Calculated properties

RuSi4P4 (space group No. 1) / LDA / computed largest E_g near the Fermi energy: 1.353 eV / computed HOMO-LUMO gap: 1.353 eV; vs observed: band gap 1.9 eV (powder, diffuse reflectance)
cubic lanthana (space group No. 206), Ta replacing La (Ta(La)) (site 1 of 2), 1 in every 16 substituted / PBEsol / computed largest E_g near the Fermi energy: 2.892 eV / computed HOMO-LUMO gap: 0.000 eV; vs observed: La2O3 (C-form, Ia-3): optical gap 5.6 eV (film, onset of strong absorption, UV absorption edge)
CdAlSbSe (space group R3m), Ga substituting for Al, 12.5% Ga / HSE06 / computed largest E_g near the Fermi energy: 1.201 eV / computed HOMO-LUMO gap: 1.201 eV
MgCdZn6O8 (space group Pm), neutral Cd interstitial, 32-atom cell / r2SCAN / computed largest E_g near the Fermi energy: 0.560 eV / computed HOMO-LUMO gap: 0.246 eV
CaGe2O5 (space group P-1), Re substituting for Ge (site 1 of 3), 1 in 8 / r2SCAN (remark: doubtful) / computed largest E_g near the Fermi energy: 1.645 eV
Pb4Sn3Se2Te5 (space group No. 8), Na replacing Pb (Na(Pb)) (site 4 of 4), 1 in every 12 substituted / HSE06 / computed largest E_g near the Fermi energy: 0.605 eV / computed HOMO-LUMO gap: 0.000 eV
Sn4Ge4S3Se5 (space group No. 6) / DD-RSH-CAM / computed largest E_g near the Fermi energy: 1.135 eV / computed HOMO-LUMO gap: 1.135 eV
Pb7SeTe6 (space group No. 2) / r2SCAN / computed largest E_g near the Fermi energy: 0.983 eV / computed HOMO-LUMO gap: 0.983 eV
Ca6PtO8 (space group Fm-3m) / HSE06 / computed largest E_g near the Fermi energy: 3.571 eV / computed HOMO-LUMO gap: 3.571 eV
RbLaSiC4N8 (space group No. 82), neutral vacancy on the N sublattice (V(N)) (2-fold site), 30 atoms per supercell / HSE06 / computed largest E_g near the Fermi energy: 3.180 eV / computed HOMO-LUMO gap: 1.538 eV / total spin magnetic moment of the cell: 1 μB / largest single-site spin moment (m_max): 0.198 μB
HgI2Cl (space group No. 1), Se replacing I (Se(I)) (site 3 of 4), 1 in every 16 substituted / r2SCAN+D3(BJ) / computed largest E_g near the Fermi energy: 0.958 eV / computed HOMO-LUMO gap: 0.838 eV
Li2SrSe2 (space group No. 164) / PBEsol0 / computed largest E_g near the Fermi energy: 4.434 eV / computed HOMO-LUMO gap: 4.434 eV
ScInN2 (space group C2/c), neutral Li interstitial, 32-atom cell / HSE06 / computed largest E_g near the Fermi energy: 2.643 eV / computed HOMO-LUMO gap: 0.000 eV
Cs3CdBr5 (space group No. 140) / HSE06 / computed largest E_g near the Fermi energy: 4.324 eV / computed HOMO-LUMO gap: 4.324 eV
Sn2Ge3SiN8 (space group No. 160), neutral vacancy on the Ge sublattice (V(Ge)), 28 atoms per supercell / HSE06 / computed largest E_g near the Fermi energy: 0.241 eV / computed HOMO-LUMO gap: 0.241 eV / total spin magnetic moment of the cell: 4 μB / largest single-site spin moment (m_max): 0.551 μB
RbK2IrH6 (space group No. 225), Sr replacing Rb (Sr(Rb)), 1 in every 4 substituted / HSE06 (remark: doubtful: differences from other cells or methods may come from unequal k-meshes, smearings or other settings) / computed largest E_g near the Fermi energy: 3.465 eV / total spin magnetic moment of the cell: 0.000 μB / largest single-site spin moment (m_max): 0.000 μB
c-boron nitride / HSEsol / computed largest E_g near the Fermi energy: 5.698 eV / computed HOMO-LUMO gap: 5.698 eV; vs observed: band gap 6.0 eV (cubic)
BaSrGeO4 (space group No. 11) / HSE06 / computed largest E_g near the Fermi energy: 5.451 eV / computed HOMO-LUMO gap: 5.451 eV
ScGaN2 (space group R-3m) / HSE06 / computed largest E_g near the Fermi energy: 2.623 eV / computed HOMO-LUMO gap: 2.623 eV
SnPt2S2Se4 (space group No. 12) / vdW-DF-C09 / computed largest E_g near the Fermi energy: 0.509 eV / computed HOMO-LUMO gap: 0.509 eV
In2Ga4AlSb7 (space group No. 44) / HSE06 / computed largest E_g near the Fermi energy: 0.631 eV / computed HOMO-LUMO gap: 0.631 eV
CdSnGe2O7 (space group Imma), Cu substituting for Cd, 1 in 4 / r2SCAN (remark: doubtful: the cell's symmetry or starting geometry may have kept it from a lower structure) / computed largest E_g near the Fermi energy: 0.848 eV / computed HOMO-LUMO gap: 0.848 eV
rubidium tetrachloroaurate (RbAuCl4) (space group No. 15), Cd replacing Au (Cd(Au)), 1 in every 6 substituted / HSE06 / computed largest E_g near the Fermi energy: 2.183 eV / computed HOMO-LUMO gap: 1.108 eV / total spin magnetic moment of the cell: 1 μB / largest single-site spin moment (m_max): 0.208 μB; vs observed: undoped RbAuCl4 (layered ABX4 type, monoclinic, C2/c): optical gap 2.37 eV (powder absorption spectroscopy)
orthorhombic BeSiN2 (space group Pna21), S substituting for N (site 2 of 2), 1 in 32 / HSE06 / computed largest E_g near the Fermi energy: 3.815 eV / computed HOMO-LUMO gap: 2.057 eV / total spin magnetic moment of the cell: 1 μB / largest single-site spin moment (m_max): 0.100 μB